Computed values

- SnPtS$_{4}$ (P2/m, monoclinic): MACE-MPA-0+D3(BJ) (machine-learned potential) volume 20.5 Å³/atom
- ordered Zr$_{0.25}$Hf$_{0.75}$O$_{2}$ (C222, orthorhombic): MACE-MPA-0 (machine-learned potential) bulk modulus 162 GPa
- CoAl$_{5}$ (R$\bar{3}$c, rhombohedral): PBEsol (remark: without LO-TO splitting) highest zone-center phonon frequency 405 cm-1
- Te-I, +1% (0001) biaxial strain: PET-MAD-S 1.6 (machine-learned potential) volume 37.0 Å³/atom; vs expt.: unstrained Te (P3221): volume = 33.77 Å³/atom (diffraction)
- KScZr$_{2}$O$_{6}$ (P4/mmm, tetragonal): PBE calculated smallest direct gap 2.001 eV
- ordered Sn$_{0.2}$Si$_{0.8}$C (R3m, rhombohedral), +0.75% shear, axes [1$\bar{1}$00] and [0001]: PBE mean distance to the nearest neighbour 1.911 Å, shortest distance from Sn to its first shell of neighbours 2.062 Å, longest distance from Sn to its first shell of neighbours 2.214 Å
- TiWCo4 (F-43m): EAM (force field) lowest optical phonon at the zone centre (negative if imaginary) 62.13 cm⁻¹
- BaSrV$_{2}$O$_{6}$ (P$\bar{6}$m2, hexagonal): PET-OMat-S (machine-learned potential) lowest optical phonon at the zone centre (negative if imaginary) -97.59 cm⁻¹
- In$_{2}$GaN$_{3}$ (Cc, monoclinic): PBEsol energy relative to the Imm2 order -5.517 meV/atom
- CoNi3B2 (Fmm2), +0.75% biaxial strain in the (001) plane: PBE lattice constant a 4.267 Å, lattice constant b 7.090 Å, lattice constant c 7.004 Å, density 8.044 g/cm³, mean distance to the nearest neighbour 2.129 Å, shortest distance from B to its first shell of neighbours 2.121 Å
- MoS$_{2}$, 2D form: PBE0@PBE electron affinity 3.46 eV
- Sr2HfPbO6 (Fm-3m): revPBE hole mass (harmonic mean over directions) 1.311 m_e
- ordered GaP$_{0.75}$As$_{0.25}$ (Pmm2, orthorhombic): LDA (remark: without LO-TO splitting) highest zone-center phonon frequency 381 cm-1
- ZrSiO$_{4}$ (P$\bar{6}$m2, hexagonal): HSE06 calculated band gap 6.35 eV; vs expt.: ZrSiO4 (amorphous): band gap = 6.0 eV
- PbSrTi$_{2}$O$_{6}$ (P4/mmm, tetragonal), in the PbCaTi$_{2}$O$_{6}$ lattice: PBE hole mass (harmonic mean over directions) 0.494 m_e
- AgTa$_{3}$O$_{8}$ (Pmmn, orthorhombic): SevenNet-l3i5 (machine-learned potential) volume 14.7 Å³/atom